Computed values

## β-Ba$_2$TiO$_4$
MS2 results
formation energy: -3.13 eV per atom
expt.: formation enthalpy -2243 kJ/mol, or -3.321 eV per atom

## normal spinel ZnFe$_2$O$_4$
LAK results
remark: without LO-TO splitting
highest phonon wavenumber at q = 0 (without LO–TO splitting): 653 1/cm
expt.: highest zone-centre phonon 647 cm⁻¹ (spinel, 300 K, Raman spectroscopy)

## NZP-type RbTi$_2$(PO$_4$)$_3$
BLYP results
a-axis lattice constant: 8.508 Å
unit-cell parameter c: 23.891 Å
expt.: a = 8.35, c = 23.43 Å (rhombohedral)

## CdI2-type GeI2 [P-3m1]
B3LYP results
remark: it relaxed far from the starting structure
calculated energy band gap: 3.22 eV
expt.: band gap 2.59 eV (optical measurement)

## monoclinic B$_4$C [No. 8]
r2SCAN+D3 results
formation energy: -0.13 eV per atom
expt.: B4C (R-3m): formation enthalpy -17.1 kcal/mol, or -0.148 eV/atom (298 K)

## full-Heusler Ni$_2$HfSn
RPBE results
formation energy: -0.45 eV per atom

## orthorhombic Th$_2$S$_3$ [No. 62]
B3LYP results
total magnetic moment per atom: 0.00 Bohr magnetons per atom

## cubic MgNi$_3$C [No. 221]
HSEsol results
a-axis lattice constant: 3.745 Å
expt.: a = 3.812 Å (powder)